| crystal | space group | system | functional | theoretical band gap [eV] | experimental value |
|---|---|---|---|---|---|
| monoclinic Ba2Sc2O5 | C2/m, #12 | - | HSE06 | 5.20 | - |
| Cu4ZnAl | C2/m | - | HSE06 | 0.00 | - |
| V2IrRh5 | I4/mmm | - | HSE06 | 0.00 | - |
| chalcopyrite MgSiN2 | - | (001) plane strained biaxially by +2% | HSE06 | 4.85 | unstrained MgSiN2 (wurtzite-type superstructure, orthorhombic, Pna21): band gap = 5.6 eV (powder, X-ray absorption and emission spectroscopy) |
| ZrPd2Sn | Fm-3m | - | HSE06 | 0.00 | - |
| orthorhombic ordered HgS0.25Se0.25Te0.5 | Amm2, #38 | - | mBEEF | 0.00 | - |
| ZrCu2Sn | Fm-3m | - | HSE12 | 0.00 | - |
| Y2Hf2O7 | C2/m | - | DSH | 7.44 | - |
| MoP2 | C2/m | +3% biaxial strain in the (001) plane | r²SCAN+D3(BJ) | 0.00 | unstrained MoP2 (orthorhombic Cmc21): band gap = 0 eV (metallic, no gap) |
| monoclinic HgSb2Se2Cl2 | C2/m, #12 | (001) plane strained biaxially by +0.8% | PBEsol+D3 | 0.79 | - |
| rhombohedral PbSi3Ge4 | R3m, #160 | (0001) plane strained biaxially by -2.25% | PBEsol | 0.00 | - |
| monoclinic ordered In0.25Ga0.25Al0.5Sb | Cm, #8 | - | HSE06 | 1.04 | - |
| wurtzite InP | P63mc, #186 | (10-10) plane strained biaxially by -1.5% | GW (G0W0 from r²SCAN) | 1.52 | InP (P63mc): band gap = 1.42 eV (nanostructure, 300 K, photoluminescence) |
| trigonal ScInPbCl6 | P312, #149 | - | HSE06 | 4.34 | - |
| KTlSi | P-6m2 | - | r²SCAN+D3(BJ) | 0.00 | - |
| hexagonal Ni3Sn | P63/mmc, #194 | uniaxial [1-100] strain of -1.2% | r²SCAN+SOC | 0.00 | unstrained Ni3Sn (P63/mmc): band gap = 0 eV (metallic, no gap) |
| monoclinic BaSr2Tl3S3Cl3 | Cm, #8 | (001) plane strained biaxially by +1% | r²SCAN+SOC | 2.87 | - |
| CuMg3Zn2 | Amm2 | on the lattice of AgMg3Zn2 | PBEsol | 0.00 | - |
| MgZrTeO6 | P312 | - | DD-RSH-CAM | 5.98 | - |
| trigonal Zr2Sn3S4Se6 | P3m1, #156 | - | HSE06+D3(BJ) | 0.85 | - |
| tetragonal YAgOSe | P4/nmm, #129 | in the unit cell of LaAgOSe | PBEsol | 0.77 | - |
| γ-InSe | R3m, #160 | - | B3LYP | 1.34 | band gap = 1.35 eV (layered bulk crystal, polytype not specified, optical transmission) |
| MgTe | P42/mnm | - | r²SCAN | 3.09 | MgTe (zincblende, F-43m): band gap = 3.4 eV (direct, low temperature) |
| orthorhombic Nb5Cr | Cmmm, #65 | P = 10 GPa | PBEsol | 0.00 | - |